Calculations on the (11-20) surface of Al2GaNP2 in P3m1 (7.3 Å film) with GGA-PBE yield an electron affinity of 4.03 eV.
Calculations on a nanosheet of tungsten sulfoselenide in C2/m (thickness 1 layer) with PBE+D3(BJ) yield an electron affinity of 3.52 eV.
Calculations on Sr2CuO2Br2 (1 0 0) in I4/mmm (8.0 Å thick film) with GGA-PBE yield a γ_surf of 0.74 J/m2.
With GGA-PBE, we obtain for HfTa2NbO8 in Imm2 a theoretical band gap Eg of 0.00 eV.
Calculations on CuSbPCl in P3m1 with DFT-LDA yield a theoretical band gap Eg of 0.39 eV.
With SevenNet-0 (machine-learned potential), we obtain for Cs2TiPCl (11-20) in P-6m2 (8.5 Å thick film) a γ_surf of -0.17 J/m2.
Calculations on Pb3STe2 (1 0 0) in I4/mmm (11.1 Å thick film) with r²SCANh (remark: doubtful: the step to a band edge, which was taken from another method's bands, may not hold here) yield an electron affinity of 4.22 eV.
With PBE+D3(BJ), we obtain for a nanosheet of TiSnSSe3 in Pm (2-layer) a WF of 5.72 eV.
Calculations on TiVGeSi3 in C2 with GGA-PBE (remark: doubtful: it includes the strain energy of another functional's geometry) yield a formation energy per atom of -0.41 eV per atom.
Calculations on the (010) surface of SnGeSb2Te5 in Cm (9.2 Å film) with GGA-PBEsol yield a WF of 4.62 eV.
With DFT-LDA, we obtain for Mg2TiGeO6 in R3 (remark: doubtful) a hole effective mass (harmonic mean over directions) of 3.935 m_0.
With GGA-PBEsol, we obtain for potassium tetrachloropalladate in P4/mmm a cell length a of 6.985 angstrom, a cell parameter along the c axis of 4.093 angstrom, a calculated density of 2.714 g cm⁻³, a ⟨dNN⟩ of 2.555 angstrom and an average nearest-neighbor distance for chlorine atoms of 2.292 angstrom. As measured, K2PdCl4 (P4/mmm) has a = 7.075, c = 4.112 Å (single crystal, X-ray diffraction) and a density of 2.67 g/cm³ (flotation).
Calculations on a (100) film of Pt2Pd3 (about 8 Å thick ({211} on the underlying cubic axes), with Ru for the outermost Pd) with GGA-PBE yield a ⟨dNN⟩ of 2.649 angstrom, a distance between the outermost atomic planes of 6.774 angstrom and a nearest-neighbour separation between a substitutional atom and the host film of 2.601 angstrom.
Calculations on a neutral In-on-P antisite defect (site 3 of 3) in In6NP5 in P2 (supercell size: 24 atoms, reference: pure elements) with MACE-MPA-0 (machine-learned potential) yield a ΔEf of 1.72 eV.
With GGA-PBEsol, we obtain for a N substitutional on O (3-fold site) in cesium lead oxide Cs2PbO3 in Cmcm (N doping level: 5.56%) a theoretical largest energy gap near the Fermi level of 0.404 eV and a theoretical E_gap (HOMO-LUMO) of 0.403 eV.
With optB88-vdW, we obtain for a Sb substitutional on Mo (site 2 of 4) in ordered MoS0.75Se0.75Te0.5 in P3m1 (Sb doping level: 25%) a theoretical E_gap (HOMO-LUMO) of 0.000 eV.
Calculations on rock-salt scandium monosulfide (1 1 0) (3.6 Å thick film) with DFT-LDA yield a WF of 3.37 eV.
Calculations on a (0 0 1) slab of stranskiite (CuZn2As2O8) (18.8 Å thick film) with r²SCAN+D3(BJ) (remark: doubtful: it includes the strain energy of another functional's geometry) yield a γ_surf of 0.54 J/m2.
With AM05, we obtain for Co3Pt2Ni3 intermetallic in P-4m2 (at a (001) biaxial strain of +0.8%) a DOS near EF (about ±0.4 eV) of 1.175 states/eV per atom, a spin polarization near the Fermi level of -56.65 % and a largest atomic spin magnetic moment of 1.826 Bohr magnetons.
Calculations on ordered Cd0.5Zn0.5Se in Cm with HSE yield a theoretical minimum direct band gap of 1.977 eV. When Cd0.5Zn0.5Se (alloy, F-43m) is measured, the band gap is 2.1 eV (experimental value quoted from Adachi's 2009 compilation).
With GGA-PBE, we obtain for the tantalum niobium nitride Ta5NbN3 in Cm a mean atomic volume of 13.5 Å³/atom.
With r²SCAN, we obtain for a neutral O-site vacancy (site 1 of 4) in ordered Mg0.5Cd0.25Zn0.25O in Pmm2 (simulation box of 32 atoms) an average outward relaxation of the first-neighbor shell around the defect of -0.017 angstrom and a greatest distance moved by any host atom of 0.313 angstrom.
With GGA-PBE, we obtain for ordered MgCd0.5Zn0.5CuO3 in Cm a formation energy per atom of -1.38 eV per atom.
With PBE+D3, we obtain for chalcopyrite CuBS2 a theoretical largest energy gap near the Fermi level of 1.751 eV and a theoretical E_gap (HOMO-LUMO) of 1.751 eV. Experimentally, CuBS2 (I-42d) has an optical gap of 3.61 eV (at an unstated temperature, by diffuse reflectance, on a powder).
With r²SCAN, we obtain for a (11-20) slab of LaY intermetallic in R3m (3.7 Å thick film) a γ_surf of 1.01 J/m2.
Calculations on the (100) surface of KCuMnS2 in I-4m2 (5.8 Å film) with MACE-MPA-0 (machine-learned potential) yield a γ_surf of 0.49 J/m2.
With MACE-MPA-0 (machine-learned potential), we obtain for face-centered cubic iridium (0 0 1) (5.8 Å thick film) a γ_surf of 2.89 J/m2.
Calculations on TaMoSe3Te in P3m1 with rVV10 yield a cell length a of 3.488 angstrom and a cell parameter along the c axis of 13.30 angstrom.
With GGA-PBEsol, we obtain for a neutral Cu vacancy (3-fold site) in Cu4SnP10 in R3m (30-atom cell) a theoretical largest energy gap near the Fermi level of 0.338 eV and a theoretical E_gap (HOMO-LUMO) of 0.000 eV.
With r²SCAN, we obtain for LaZn2Pt3 intermetallic in Cmmm (remark: doubtful: it includes the strain energy of another functional's geometry) a formation energy per atom of -0.87 eV per atom.
With GGA-PBEsol, we obtain for a neutral Cd-on-Zn antisite defect (site 1 of 2) in ordered Cd0.25Hg0.25Zn0.5S in P3m1 (referenced to the elemental phases, 32 atoms per supercell, biaxial ε∥ = +2.4% in (0001)) a ΔEf of 0.18 eV.
Calculations on the niobium tungsten silicide NbWSi4 in P2_1/m with GGA-PBEsol yield a shortest interatomic contact of 2.623 angstrom.